Computed values

r²SCAN+U predicts that ordered Ba0.5Sr0.5Fe2O4 (Cmc2_1, no. 36) has a computed minimum direct band gap of 3.46 eV. r²SCAN shifted to the HSE06 gap predicts that Y2CuGe4O12 (P-1, no. 2) has a refractive index for 589 nm light polarised at an angle of 34° to the b-axis of 1.71, a 589 nm refractive index for polarization 23° off the c-axis of 1.77 and a refractive index for 589 nm light polarised at an angle of 52° to the a-axis of 1.78. r²SCAN+rVV10 predicts that Sr4N2AtBr (R-3m, no. 166) has an EFG tensor eigenvalue Vzz for N of 1.04 ×10²¹ V/m², an asymmetry parameter of the electric field gradient at N of 0.00, a magnitude of e²qQ/h at the N site of 0.512 MHz, a position of the highest-frequency peak in the nitrogen NQR spectrum of 0.384 MHz, an EFG tensor eigenvalue Vzz for At of 49.6 ×10²¹ V/m² and an asymmetry parameter of the electric field gradient at At of 0.00. r²SCAN gives CsCl-type GdCu a slope of ln(magnetic moment) vs. ln(volume) of 0.06 and a K of 71.2 GPa. r²SCAN gives ThVO4Cl (C2/m, no. 12) an E_above_hull of 0.0 meV/atom, an atomisation energy per atom of 6.45 eV per atom, a mass density of 5.19 g/cc and a formation energy E_f calculated with spin–orbit coupling (SOC) of -3.130 eV per atom. r²SCAN gives fct CoPt an unscreened Drude plasma energy of 6.97 eV, a minimum principal-axis bare plasma energy ħω_p,min of 6.36 eV, a localized surface plasmon resonance quality factor −ε1/ε2 at 633 nm of 0.24, a total solar absorptance of an opaque surface of 32 %, a VLT (10 nm film) of 16 % and a hyperbolic bandwidth of 0.00 eV. r²SCAN shifted to the HSE06 gap predicts that Ba(BrO3)2·H2O (C2/c) has a refractive index for 589 nm light polarised at an angle of 23° to the a-axis of 1.73, a refractive index at 589 nm for light polarized along b of 1.74 and a 589 nm refractive index for polarization 64° off the c-axis of 1.86. Measurements on it find a refractive index of 1.65 (powder, at 589 nm, least principal value, grain immersion in white light). r²SCAN+U gives BaMnO2Br (Cmcm, no. 63) a m*h,∥c of 2.1 m₀ and a hole effective mass along [100] of 10 m₀. r²SCAN+U gives FeTiF6 (Immm, no. 71) an energy separation to the next valence band of the same spin of 2.24 eV. r²SCAN gives Pd2OF2 (I4_1/amd, no. 141) an electron effective mass for density of states calculations of 7.6 m₀, a conduction band effective density of states Nc at 300 K of 5.3e+20 cm⁻³, a CB1–CB2 separation of 0.81 eV, an effective hole mass of 6.0 m₀, a valence-band density-of-states effective mass of 13 m₀ and a Nv at 300 K of 1.1e+21 cm⁻³. r²SCAN gives Mn2S3 (C2/m) a magnetization M of 1.6 μ_B/atom. HSE gives BaPm2PtO5 (P4/mbm, no. 127) (remark: 4f levels left out) a computed bandgap of 3.8 eV. r²SCAN predicts that Y6Au2S (P2_1/c, no. 14) has a DOS at EF of 0.77 per eV per atom. r²SCAN gives La2TiIr3Ge4 (P-4m2, no. 115) a ρλ product along the least favorable axis of 30.6 ×10⁻¹⁶ Ω m². HSE gives Ag2HgSnTe2Se2 (Fmm2, no. 42) a computed minimum direct band gap of 0.15 eV and a computed Eg^SOC of 0.00 eV. r²SCAN gives MgIr4Zn2Ge (P4/mmm, no. 123) a wavelength of the reflectance dip of 690 nm and a minimum reflectance of the dip of 44 %.